First-principles data

Ni (space group Fm-3m); PBEsol+SOC; density of states N(E) averaged over approximately E_F ± 0.4 eV 1.506 states/eV per atom; max. atomic spin moment m_s 0.648 μ_B; maximum on-site orbital magnetic moment (absolute value) 0.047 μ_B; vs lab value: ordered moment 0.62 μB (for Ni, neutron scattering)
ScTiAu2 (space group Pmm2), 3 + 3 superlattice; GGA-PBEsol; density of states N(E) averaged over approximately E_F ± 0.4 eV 0.909 states/eV per atom; spin polarization around the Fermi energy 9.44 %; Voigt–Reuss–Hill shear modulus 37.43 GPa; isotropic Young's modulus in the Voigt–Reuss–Hill (VRH) scheme 102.4 GPa; max. atomic spin moment m_s 0.785 μ_B; VRH Poisson's ratio 0.368
LaZnSi (space group I41md); WC; density of states N(E) averaged over approximately E_F ± 0.4 eV 0.651 states/eV per atom
HfInN2 (space group P4/nmm), 4 + 4 superlattice; HSE; density of states N(E) averaged over approximately E_F ± 0.4 eV 0.172 states/eV per atom